{"compound": "DyPo", "space_group": "Fm-3m", "method": "r2SCAN+rVV10", "elastic shear modulus [GPa]": 16.1, "Young's modulus [GPa]": 44.6, "ν": 0.38, "density [g/cm³]": 10, "modulus of hydrostatic compression [GPa]": 62.9, "elastic anisotropy index Aᵁ": 66}
{"compound": "Y2Co(SO4)2(TeO3)2", "space_group": "P-1", "method": "r2SCAN+U", "elastic shear modulus [GPa]": 25.4, "Young's modulus [GPa]": 61.7, "ν": 0.21, "density [g/cm³]": 4.28, "modulus of hydrostatic compression [GPa]": 29.1, "elastic anisotropy index Aᵁ": 2.2}
{"compound": "Ba3LaO4", "space_group": "I4/mmm", "method": "r2SCAN", "elastic shear modulus [GPa]": 40.5, "Young's modulus [GPa]": 105, "ν": 0.30, "density [g/cm³]": 6.37, "modulus of hydrostatic compression [GPa]": 86.0, "elastic anisotropy index Aᵁ": 0.05}
{"compound": "YMg5Rh", "space_group": "Cmcm", "method": "r2SCAN", "elastic shear modulus [GPa]": 27.6, "Young's modulus [GPa]": 70.7, "ν": 0.28, "density [g/cm³]": 3.42, "modulus of hydrostatic compression [GPa]": 53.6, "elastic anisotropy index Aᵁ": 1.4}
{"compound": "strontium nitride chloride (Sr2NCl)", "space_group": "R-3m", "method": "r2SCAN", "elastic shear modulus [GPa]": 32.9, "Young's modulus [GPa]": 81.7, "ν": 0.24, "density [g/cm³]": 4.05, "modulus of hydrostatic compression [GPa]": 53.0, "elastic anisotropy index Aᵁ": 0.20}
{"compound": "Rb4LiZn3F12", "space_group": "Im-3m", "method": "r2SCAN", "elastic shear modulus [GPa]": 30.6, "Young's modulus [GPa]": 78.7, "ν": 0.29, "density [g/cm³]": 4.66, "modulus of hydrostatic compression [GPa]": 61.6, "elastic anisotropy index Aᵁ": 0.62}
{"compound": "Mg2Pt6B", "space_group": "P4/mmm", "method": "r2SCAN", "elastic shear modulus [GPa]": 58.4, "Young's modulus [GPa]": 160, "ν": 0.37, "density [g/cm³]": 15.3, "modulus of hydrostatic compression [GPa]": 197, "elastic anisotropy index Aᵁ": 1.5}
{"compound": "ScRuSi", "space_group": "P-62m", "method": "r2SCAN", "elastic shear modulus [GPa]": 109, "Young's modulus [GPa]": 269, "ν": 0.24, "density [g/cm³]": 6.28, "modulus of hydrostatic compression [GPa]": 168, "elastic anisotropy index Aᵁ": 0.21}
{"compound": "chromium sulfide bromide (CrSBr)", "space_group": "Pmmn", "measured": "density 4.148 g/cm³ (single crystal, 100 K, X-ray density, single-crystal X-ray diffraction), bulk modulus 17.15 GPa (powder)", "method": "r2SCAN+rVV10", "elastic shear modulus [GPa]": 25.6, "Young's modulus [GPa]": 61.2, "ν": 0.19, "density [g/cm³]": 4.09, "modulus of hydrostatic compression [GPa]": 22.6, "elastic anisotropy index Aᵁ": 3.3}
{"compound": "TiIr4Zn3", "space_group": "I4/mmm", "method": "r2SCAN", "elastic shear modulus [GPa]": 107, "Young's modulus [GPa]": 279, "ν": 0.31, "density [g/cm³]": 15.3, "modulus of hydrostatic compression [GPa]": 241, "elastic anisotropy index Aᵁ": 0.38}
{"compound": "Ba2Bi2O2Te3", "space_group": "C2/m", "method": "r2SCAN+rVV10", "elastic shear modulus [GPa]": 21.4, "Young's modulus [GPa]": 53.6, "ν": 0.26, "density [g/cm³]": 6.82, "modulus of hydrostatic compression [GPa]": 35.7, "elastic anisotropy index Aᵁ": 0.44}
{"compound": "YScCu", "space_group": "P-62m", "method": "r2SCAN", "elastic shear modulus [GPa]": 24.0, "Young's modulus [GPa]": 64.5, "ν": 0.34, "density [g/cm³]": 4.90, "modulus of hydrostatic compression [GPa]": 68.1, "elastic anisotropy index Aᵁ": 3.6}
{"compound": "Ca2RhPt3Ge4", "space_group": "P-4m2", "method": "r2SCAN", "elastic shear modulus [GPa]": 44.2, "Young's modulus [GPa]": 119, "ν": 0.34, "density [g/cm³]": 9.57, "modulus of hydrostatic compression [GPa]": 125, "elastic anisotropy index Aᵁ": 0.17}
{"compound": "TlHgCl3", "space_group": "Pnma", "method": "r2SCAN+rVV10", "elastic shear modulus [GPa]": 8.8, "Young's modulus [GPa]": 23.0, "ν": 0.31, "density [g/cm³]": 6.34, "modulus of hydrostatic compression [GPa]": 19.1, "elastic anisotropy index Aᵁ": 1.6}
{"compound": "spinel CuRh2S4", "space_group": "Fd-3m", "measured": "density 5.48 g/cm³ (cuprorhodisite)", "method": "r2SCAN", "elastic shear modulus [GPa]": 36.3, "Young's modulus [GPa]": 98.9, "ν": 0.36, "density [g/cm³]": 5.61, "modulus of hydrostatic compression [GPa]": 120, "elastic anisotropy index Aᵁ": 0.15}
{"compound": "Y3P2S", "space_group": "Immm", "method": "r2SCAN", "elastic shear modulus [GPa]": 65.5, "Young's modulus [GPa]": 159, "ν": 0.21, "density [g/cm³]": 4.47, "modulus of hydrostatic compression [GPa]": 93.1, "elastic anisotropy index Aᵁ": 0.49}